{"compound": "Li3FeF6", "space_group": "R3", "method": "hybrid DFT (HSE06)", "calculated direct gap E_g^dir [eV]": 5.40, "crystal density [g/cc]": 3.16}
{"compound": "CdHfO3", "space_group": "R3c", "method": "DFT (r2SCAN)", "calculated direct gap E_g^dir [eV]": 3.06}
{"compound": "Li2CrO3", "space_group": "Immm", "method": "hybrid DFT (HSE06)", "calculated direct gap E_g^dir [eV]": 1.18, "crystal density [g/cc]": 3.91}
{"compound": "Ca2ReO5(CN)", "space_group": "P1", "method": "r2SCAN+rVV10", "calculated direct gap E_g^dir [eV]": 3.28}
{"compound": "AgNbMoO6", "space_group": "P1", "method": "PBE0", "calculated direct gap E_g^dir [eV]": 4.26, "crystal density [g/cc]": 5.37}
{"compound": "TaBO4", "space_group": "I41/amd", "method": "hybrid DFT (HSE06)", "calculated direct gap E_g^dir [eV]": 5.29}
{"compound": "K3InBr2Cl2", "space_group": "Cmmm", "method": "hybrid DFT (HSE06)", "calculated direct gap E_g^dir [eV]": 4.01}
{"compound": "Cs2(NO3)Cl", "space_group": "Cm", "method": "hybrid DFT (HSE06)", "calculated direct gap E_g^dir [eV]": 5.38}
{"compound": "LaTi2O5F", "space_group": "Cm", "method": "hybrid DFT (HSE06)", "calculated direct gap E_g^dir [eV]": 5.12}
{"compound": "Rb3PbF7", "space_group": "Cm", "method": "hybrid DFT (HSE06)", "calculated direct gap E_g^dir [eV]": 5.15, "calculated SOC-corrected band gap [eV]": 5.04}
{"compound": "Cu2GeS3", "space_group": "C2221", "method": "hybrid DFT (HSE06)", "calculated direct gap E_g^dir [eV]": 1.44, "crystal density [g/cc]": 4.39, "formation energy with respect to competing phases [meV/atom]": 5, "expt.": "Cu2GeS3 (Cc): band gap = 1.65 eV (powder, 295 K, quantum-efficiency edge); Cu2GeS3 (α, tetragonal): density = 4.46 g/cm³ (experimental)"}
{"compound": "Tl4SeCl2", "space_group": "Cc", "method": "hybrid DFT (HSE06)", "calculated direct gap E_g^dir [eV]": 1.78}
{"compound": "CeTh2O4Se2", "space_group": "I4mm", "method": "hybrid DFT (HSE06)", "calculated direct gap E_g^dir [eV]": 0.87}
{"compound": "CrBr2", "space_group": "C2/m", "method": "hybrid DFT (HSE06)", "calculated direct gap E_g^dir [eV]": 2.93}
{"compound": "AgBiSeCl2", "space_group": "Cmcm", "method": "r2SCAN+rVV10", "calculated direct gap E_g^dir [eV]": 1.34}
{"compound": "Rb2MgGeBr6", "space_group": "P21/c", "method": "hybrid DFT (HSE06)", "calculated direct gap E_g^dir [eV]": 4.00}